Compound; Space group; experiment; Theory; Volume [Å³/atom]
orthorhombic TiAsTe; Immm; volume 20.00 Å³/atom (153 K, diffraction); r²SCAN+rVV10; 20.0
monoclinic lead titanium oxide PbTi3O7; P2_1/m; -; HSE06 hybrid DFT; 12.1
monoclinic Ag2SnTeSe2; Cc; -; r²SCAN+rVV10; 29.1
hexagonal intermetallic Sc3Ir2In3; P-62m; -; r2SCAN meta-GGA; 19.8